DFT results

compound, space group, system, method, remark, result, measured
Al4CuIrRu2, P4/mmm, "V_Ir×, 32 atoms per supercell, pure elements as reference", PBEsol, -, energy of formation 2.00 eV, -
CeMg2Si2, P4/mmm, -, v2-sregTM, -, electronic DOS in a window of about ±0.4 eV centered on the Fermi energy 1.032 states/eV per atom; spin polarization near EF 53.94 %; largest local spin magnetic moment μ_spin 0.741 Bohr magnetons, -
(0 1 0)-oriented TiMn2S4 surface, C2/m, 8.2-Å-thick slab, PBEsol, -, electron work function 5.01 eV, -
Sc3Cu4Ge4, Immm, "Li substituting for Cu, 12.5% Li", r2SCAN, -, electronic DOS in a window of about ±0.4 eV centered on the Fermi energy 0.238 states/eV per atom, -
(1 0 0)-oriented MnRaSbF surface, P4/nmm, 9.0-Å-thick slab, PBEsol, not the ground state, electronic DOS in a window of about ±0.2 eV centered on the Fermi energy 0.522 states/eV per atom; spin polarization near EF -16.49 %; largest local spin magnetic moment μ_spin 3.359 Bohr magnetons, -
Pt3Au2, -, "(0001) film, about 12 Å thick ({111} on the underlying cubic axes)", r2SCAN, -, electron work function 5.95 eV, -
(1 1 0)-oriented Al2CuPt3 surface, P4/mmm, 6.0-Å-thick slab, HSE12s+SOC, doubtful, electronic DOS in a window of about ±0.2 eV centered on the Fermi energy 0.393 states/eV per atom, -
Sc4CN, P2/m, "V_N×, 24 atoms per supercell, pure elements as reference", HSE06, doubtful: it includes the strain energy of another functional's geometry, energy of formation 4.57 eV, -
Mo2STe3, C2/m, "2D slab, 1L", GW (G0W0 from PBEsol), -, theoretical minimum direct energy gap 1.794 eV, -
TlO3Cl, R3m, "V_Tl×, 35 atoms per supercell, pure elements as reference", HSE06, doubtful: it includes the strain energy of another functional's geometry, energy of formation 3.54 eV, -
WYO4, Cmmm, -, HSEsol+SOC, -, electronic DOS in a window of about ±0.4 eV centered on the Fermi energy 0.330 states/eV per atom, -
MnAl, P4/mmm, "(101) surface, 12.8 Å film", HISS, -, net spin moment 1.80 Bohr magnetons per atom, -
(11-20)-oriented Sn2GeSe3 surface, P3m1, 6.2-Å-thick slab, HISS, -, electron affinity χ 4.01 eV, -
Hf5TiN6, P2/m, "neutral Hf vacancy (site 3 of 3), 24-atom cell, from the pure elements", r2SCAN, -, energy of formation 2.28 eV, -
(1 0 0)-oriented Zn2Cd3S5 surface, Imm2, 5.9-Å-thick slab, LDA, -, ionization potential (IP) 5.97 eV, -
Pt6Hf4CdMg3, Pm, -, PBEsol, doubtful: it relaxed to a cell whose proportions differ from the given one's by over 8%, E_f -0.81 eV per atom, -
(1 1 0)-oriented HfScP2 surface, I41/amd, 5.5-Å-thick slab, PET-OMat-S (machine-learned potential), -, surface energy 1.62 J/m^2, -
Sr2GeS4, Fddd, -, PET-OMat-S (machine-learned potential), -, volume 28.5 Å³ per atom, -
Al7GaAs8, Amm2, "As_Al× (site 1 of 4), 64-atom host supercell", r2SCAN, -, theoretical width of the largest electronic gap close to EF 0.756 eV; theoretical E_LUMO − E_HOMO 0.689 eV, -
InZr4C2S, P-6m2, "S_C×, 32-atom host supercell", r2SCAN+SOC, -, electronic DOS in a window of about ±0.4 eV centered on the Fermi energy 0.273 states/eV per atom, -
Sn2Ir, Fm-3m, "Rh_Ir, substitution level 1/8", r2SCAN, -, "unit-cell parameter a 6.360 Å; doped-site bond distance d_avg, averaged over the 8 nearest neighbours 2.749 Å; ΔV_atom/V_atom -0.090 %", -
Hg4Mg2S2TeSe3, Cm, -, LDA, -, theoretical energy gap 0.00 eV, -
Pd2NiCoZr2Ge3, Amm2, -, HSE06, doubtful: the cell and its end members may not have kept one structure, mixing energy relative to Zr2CoPd3Ge3 and Zr2CoNi3Ge3 in the Amm2 structure 14.69 meV/atom, -
Ga6Te5Se, Cm, "2D slab, 1L", r2SCAN+D4, doubtful, ionization potential (IP) 5.25 eV, -
NiCoFe, P4/mmm, -, MEAM (force field), -, second-order elastic constant C44 89.57 GPa; Poisson's ratio (Voigt–Reuss–Hill average) 0.333; polycrystalline longitudinal sound velocity 5.897 km/s; vt (polycrystal) 2.949 km/s; Debye characteristic temperature from elastic data 438.5 K, "NiCoFe (alloy, Fm-3m): Poisson's ratio = 0.34 (isotropic average from single-crystal sound velocities)"
Ru2CeP2, I4/mmm, -, r2SCAN, -, unit-cell parameter a 4.055 Å; c-axis length 9.741 Å, "a = 4.042, c = 10.134 Å"
Y2GeCl2, R-3m, "2D slab, N = 2 layers", vdW-DF, -, ionization potential (IP) 4.24 eV, -
ZnCa2NSb, P4/mmm, "V_Zn×, 30 atoms per supercell, pure elements as reference", PBEsol, -, energy of formation 0.85 eV, -
Bi2S2Se, R-3m, "2D slab, 1L", LDA, -, energy of cleavage 0.22 J/m^2, -
InCsBr3, P-1, -, TPSS, doubtful: it includes the strain energy of another functional's geometry, E_f -1.34 eV per atom, -
MoNb2AlC3, Cm, -, PBEsol, -, electronic DOS in a window of about ±0.4 eV centered on the Fermi energy 0.363 states/eV per atom, -
(1 0 0)-oriented TlCs2Sb surface, Imm2, 11.5-Å-thick slab, HSE06, -, theoretical minimum direct energy gap 0.587 eV, -